First-principles data

Compound	Symmetry	System	Functional	Remark	Result	observed
ordered W0.5Mo0.5S0.5Se1.5	P3m1	-	PBE+D3(BJ)	-	unit-cell parameter a 3.245 Å; lattice constant c 12.57 Å; ρ_calc 7.948 g/cm^3; avg. NN distance rNN 2.490 Å	-
fcc magnesium metal	-	-	EAM (force field)	-	B0 34 GPa	Mg (hcp, P63/mmc): bulk modulus = 35.4 GPa (polycrystal)
NaLiB2O4	C2	-	LAK	-	hole effective mass mh* harmonically averaged over directions 3.073 m_0	-
ordered Ge0.125Si0.875	Pm	-1.2% [001] uniaxial strain	GFN1-xTB (tight binding)	without LO-TO splitting	highest Γ-point phonon frequency 449 1/cm	-
Zn3SeTe2	P3m1	-	PBEsol	-	ρ_calc 5.626 g/cm^3; avg. NN distance rNN 2.542 Å; unit-cell parameter a 4.187 Å; lattice constant c 20.62 Å; Zn-site bond length averaged over the 4 nearest neighbours 2.570 Å	-
Pb2FeTaO6 (lead iron tantalate)	P4/mmm	cell parameters taken from Ba2FeTaO6	PBE	-	magnetic moment 0.43 Bohr magnetons per atom	-
1T-niobium ditelluride	P-3m1	(0001) biaxial strain, ε = +1.5%	vdW-DF-C09	without LO-TO splitting	highest Γ-point phonon frequency 251 1/cm	unstrained NbTe2 (monoclinic distorted 1T, C2/m): highest zone-centre phonon = 254.1 cm⁻¹ (Raman spectroscopy)
MnV2RuO6	R3	-	r2SCAN	-	ρ_calc 5.793 g/cm^3; avg. NN distance rNN 1.961 Å; unit-cell parameter a 5.019 Å; lattice constant c 13.95 Å; Mn-site bond length averaged over the 6 nearest neighbours 2.051 Å	-
zinc-blende gallium(III) nitride	-	-	PBE	-	shear modulus (VRH average) 100.8 GPa; Young's modulus E in the Hill approximation 252.5 GPa; C11 250.1 GPa; C12 129.6 GPa; C44 142.3 GPa	C11 = 285 GPa (4.7 K, picosecond acoustics); GaN (F-43m): Young's modulus = 293 GPa (film, Berkovich nanoindentation), C12 = 149 GPa (film, 515 nm, 295 K, surface Brillouin scattering), C44 = 157.7 GPa (film, 515 nm, 295 K, surface Brillouin scattering); GaN (wurtzite, P63mc): shear modulus = 121 GPa (single crystal, indentation)
Ru2Pt	R32	-	optB86b-vdW	doubtful: it includes the strain energy of another functional's geometry	formation energy from the elements 0.07 eV per atom	-
ordered Sn0.2Ge0.8Se0.2Te0.8	Cm	(100) biaxial strain, ε = -1%	r²SCAN+rVV10	doubtful	hole effective mass mh* harmonically averaged over directions 0.162 m_0	-
MnP-type nickel monosilicide	-	-	MACE-MPA-0 (machine-learned potential)	-	formation energy from the elements -0.51 eV per atom	formation enthalpy = -89.9 kJ/mol (298 K)
ordered Sn0.5Si0.5O2	C2	-	MACE-MPA-0 (machine-learned potential)	-	volume 18.6 Å³ per atom	-
Fe2CoNiB2	Pma2	-	PBE	-	calculated band-gap energy 0.00 eV	-
W2MoSi4Ge2	C2	-	PBE	-	volume 14.2 Å³ per atom	-
IrAl2	P4/mmm	+1% uniaxial strain along [110]	RPBE	-	volume 17.6 Å³ per atom	-